Calculated properties

| crystal | symmetry | system | experimental value | functional | result |
|---|---|---|---|---|---|
| Mg3Zn5O8 | Pm | Pm order with 42% unlike pairs | - | DFT (PBEsol) | lattice parameter a 7.639 Å; unit-cell edge length b 3.262 Å; lattice parameter c 7.640 Å; crystal density 4.620 g/cm³; avg. NN distance r_NN 1.969 Å; conventional-cell β 94.74 deg |
| LiIrGa2 | Fm-3m | -3% biaxial strain in the (001) plane | unstrained LiIrGa2 (Fm-3m): volume 13.53 Å³/atom (diffraction) | SevenNet-0 (machine-learned potential) | mean atomic volume 14.2 Å³/atom |